Experiment gives unstrained In2O3 (Ia-3) an electron mass of 0.3 m_e (density-of-states). DFT (LDA) gives In2O3 (space group Pbcn) (+2.4% shear strain between [001] and [010]) an electron band mass of 0.14 m0.
DFT-PBEsol predicts that Ru3PtNi2 (space group Cmmm) has a D(E) averaged from about 0.2 eV below to about 0.2 eV above E<sub>F</sub> of 1.634 states/eV per atom.
LAK gives Sn<sub>6</sub>Si<sub>3</sub>C (space group No. 119) (external pressure of 2 GPa) (remark: doubtful) a D(E) averaged from about 0.2 eV below to about 0.2 eV above E<sub>F</sub> of 0.182 states/eV per atom.
MACE-MPA-0 (machine-learned potential) predicts that MgGeAl<sub>2</sub>In<sub>2</sub>Se<sub>8</sub> (space group No. 8) (remark: without LO-TO splitting) has a highest-frequency Γ mode without LO–TO splitting of 290 cm⁻¹.
In experiments on unstrained C18H10Cl2O2S2 (P-1), the volume is 11.20 Å³/atom (130 K, diffraction). PET-MAD-S 1.6+D3(BJ) (machine-learned potential) gives C<sub>18</sub>H<sub>10</sub>Cl<sub>2</sub>O<sub>2</sub>S<sub>2</sub> (space group No. 2) (under uniaxial strain of -3.6% in the [100] direction) a mean atomic volume of 10.9 Å³ per atom.
DFT-r2SCAN predicts that Co2Zn2SnGe (space group Amm2) has an enthalpy of formation of 0.02 eV/atom.
DFT-PBEsol gives Tm2O2Te (space group P-3m1) a magnetic moment of 0.67 μB per atom.
PET-OMat-S (machine-learned potential) predicts that Mo<sub>2</sub>Co<sub>2</sub>Nb<sub>3</sub> (space group No. 166) has a polycrystalline shear modulus in the Voigt-Reuss-Hill approximation of 56.89 GPa, a VRH-averaged elastic modulus E of 153.9 GPa, an elastic stiffness constant C<sub>11</sub> of 243.1 GPa, an elastic stiffness constant C<sub>12</sub> of 128.4 GPa, an elastic stiffness constant C<sub>13</sub> of 134.4 GPa and an elastic stiffness constant C<sub>33</sub> of 290.1 GPa.